Simulation summary

r²SCAN run on LaAg (space group Cmcm, orthorhombic) finished: average volume per atom = 28.7 Å³ per atom; vs lab value: LaAg (Pm-3m): volume = 26.58 Å³/atom (diffraction)
r²SCAN run on KScS4 (space group P4/nbm) finished: average volume per atom = 21.4 Å³ per atom